Computed values

[DFT (PBEsol)] GaVC2 (space group Cm), +3% biaxial strain in the (001) plane: volume = 12.2 Å³/atom
[MACE-MPA-0+D3(BJ) (machine-learned potential)] SnSSe (space group P6₃mc, hexagonal): volume = 23.9 Å³/atom
[DFT (PBEsol)] Bi₄Au₂YLa (space group P4mm, tetragonal): volume = 26.1 Å³/atom
[DFT (PBE)] TiSi₂O₆ (space group C222, orthorhombic), pressure: 3 GPa: volume = 15.5 Å³/atom
[PET-OMat-S (machine-learned potential)] Mo₃ZrCr₄N₈ (space group Cm, monoclinic), uniaxially strained by -1.2% along [010]: volume = 9.4 Å³/atom
[DFT (PBE)] CoRh (space group R3̄m, rhombohedral), uniaxially strained by -1% along [112̄0]: volume = 12.8 Å³/atom
[MACE-MPA-0 (machine-learned potential)] HfCu₃CsSe₄ (space group P4̄3m, cubic): volume = 29.4 Å³/atom
[DFT-LDA] CdI2-type tin diselenide, uniaxially strained by +0.5% along [112̄0]: volume = 24.6 Å³/atom; vs experiment: unstrained SnSe2 (P-3m1): volume 25.74 Å³/atom (diffraction)
[revTPSS] cobalt (space group Fm3̄m, cubic): volume = 10.5 Å³/atom; vs experiment: volume 11.17 Å³/atom (diffraction)
[DFT (PBE)] OsCa₂H₆ (space group Fm3̄m, cubic), +1% biaxial strain parallel to (110): volume = 10.8 Å³/atom
[DFT-LDA] WTiO₅ (space group Amm2, orthorhombic), uniaxially strained by -1.6% along [010]: volume = 12.6 Å³/atom
[TPSS] delta-molybdenum mononitride (space group P6₃mc, hexagonal): volume = 10.1 Å³/atom; vs experiment: volume 10.01 Å³/atom (diffraction)
[DFT (PBE)] Zr₆CN₅ (space group P3̄m1, trigonal): volume = 12.3 Å³/atom
[MACE-MPA-0 (machine-learned potential)] zinc-blende SiGe (space group F-43m): volume = 21.7 Å³/atom
[r2SCAN meta-GGA] IrO2 (space group P42/mnm), +1% biaxial strain in the (110) plane: volume = 10.9 Å³/atom; vs experiment: unstrained IrO2 (P42/mnm): volume 10.68 Å³/atom (diffraction)
[r2SCAN meta-GGA] silver (space group Fm3̄m, cubic): volume = 17.3 Å³/atom; vs experiment: volume 17.06 Å³/atom (diffraction)